DFT results

PET-OMAD-S (machine-learned potential) predicts that PbHgS<sub>2</sub> (space group I4/mcm) (remark: without LO-TO splitting) has a highest zone-center phonon of 258 cm-1.
LDA gives Al2AsP (space group P-4m2) (-1.5% uniaxial strain along [001]) (remark: without LO-TO splitting) a highest zone-center phonon of 424 cm-1.
PBE gives CdCO3 (space group R-3c) (on the lattice of MgCO3) (remark: without LO-TO splitting) a highest zone-center phonon of 1537 cm-1.
PBE predicts that NiSi<sub>2</sub> (nickel disilicide) (space group Fm-3m) (+5.4% shear deformation between [001] and [110]) (remark: without LO-TO splitting) has a highest zone-center phonon of 335 cm-1.
PET-OMat-S (machine-learned potential) predicts that BAlAsSb (space group P3m1) (remark: without LO-TO splitting) has a highest zone-center phonon of 558 cm-1.
PET-MAD-S 1.6 (machine-learned potential) gives W2Hf3C5 (space group I-4m2) (remark: without LO-TO splitting) a highest zone-center phonon of 723 cm-1.
rigid-ion Morse (force field) gives geikielite (magnesium titanate) (space group R-3) (under 5 GPa) (remark: without LO-TO splitting) a highest zone-center phonon of 821 cm-1. Experimentally, MgTiO3 (R-3) at ambient pressure has a highest zone-centre phonon of 714 cm⁻¹ (powder, 293 K, Raman spectroscopy).
PET-OMat-S (machine-learned potential) gives TaW3 (space group Fm-3m) (remark: without LO-TO splitting) a highest zone-center phonon of 195 cm-1.
PET-OMat-S (machine-learned potential) predicts that GaY2BN4 (space group Pm) (remark: without LO-TO splitting) has a highest zone-center phonon of 1194 cm-1.
SevenNet-0 (machine-learned potential) gives Sr2ScTaO6 (space group P4/mmm) (remark: without LO-TO splitting) a highest zone-center phonon of 772 cm-1.
PBE gives GeSi<sub>2</sub> (space group I-4m2) (uniaxially strained by +2% along [001], zero transverse strain) (remark: without LO-TO splitting) a highest zone-center phonon of 460 cm-1.
BLYP gives Cs<sub>2</sub>LiLaF<sub>6</sub> (space group Fm-3m) (remark: without LO-TO splitting) a highest zone-center phonon of 414 cm-1.